{"formula": "Ti2CuAuSi2", "sg": "Immm", "case": "(001) surface plane", "xc": "r2SCAN", "surface energy σ [J/m^2]": 1.63}
{"formula": "Co8CrTi4Si16O51", "sg": "P1", "xc": "r²SCAN+U+rVV10", "exfoliation energy (E_exf) [meV Å⁻²]": 5.7}
{"formula": "La4ZnTe3", "sg": "Pm-3m", "case": "(100) surface", "xc": "RPBE", "remark": "on the La2ZnTe side of (100), next to La and Zn, at a higher saddle than the lowest, with the bond at 2.06 Å", "N2 dissociation TS energy (RPBE) [eV]": 0.31}
{"formula": "CuBS2", "sg": "Pca21", "case": "(010) surface", "xc": "r²SCAN+rVV10", "surface energy σ [J/m^2]": 0.47}
{"formula": "ZnGa2GeN4", "sg": "P-42m", "case": "ion: Cu, by: interstitial, directions: 1", "xc": "a search for hops corrected in HSE06 (with a learned potential, which alone relaxed some or all structures)", "Em (Cu_i, lowest-barrier path, HSE06) [eV]": 1.33}
{"formula": "ordered Ga0.75Al0.25Sb0.25As0.75", "sg": "P3m1", "xc": "r²SCAN+rVV10", "ΔHf [eV per atom]": -0.38}
{"formula": "alpha-Ag3VO4", "xc": "r²SCAN+rVV10", "volume per atom [Å3/atom]": 14.1, "measured": "volume 14.55 Å³/atom (153 K, diffraction)"}
{"formula": "HfGaAl2", "sg": "I4/mmm", "xc": "r2SCAN", "shear modulus [GPa]": 89, "Young modulus [GPa]": 213}
{"formula": "LiN3", "sg": "C2/m", "xc": "r2SCAN", "bulk modulus B [GPa]": 40, "measured": "bulk modulus 19.1 GPa (equation of state)"}
{"formula": "InTa2WSe6", "sg": "P-6", "case": "(0001) surface", "xc": "r2SCAN", "surface energy σ [J/m^2]": 0.09}
{"formula": "TaMo5Te8", "sg": "P31", "xc": "r2SCAN", "bulk modulus B [GPa]": 35}
{"formula": "Ba6Ca2As2Te5", "sg": "R-3m", "xc": "r²SCAN+rVV10", "shear modulus [GPa]": 20, "Young modulus [GPa]": 50}
{"formula": "Cu(NO3)2", "sg": "Cmc2_1", "xc": "r²SCAN+U", "shear modulus [GPa]": 10, "Young modulus [GPa]": 25}
{"formula": "PrCoSn2", "sg": "P2_1/m", "case": "(101) surface plane", "xc": "r2SCAN", "molecular NH3 adsorption energy (DFT, r2SCAN) [eV]": -0.89}
{"formula": "HgNiPt3O8", "sg": "R-3m", "xc": "r²SCAN+U", "volume per atom [Å3/atom]": 13.2}
{"formula": "Ta3Ni5Sb5", "sg": "C2", "case": "neutral Ni vacancy, Ni-rich", "xc": "r2SCAN", "formation enthalpy [eV]": 1.53}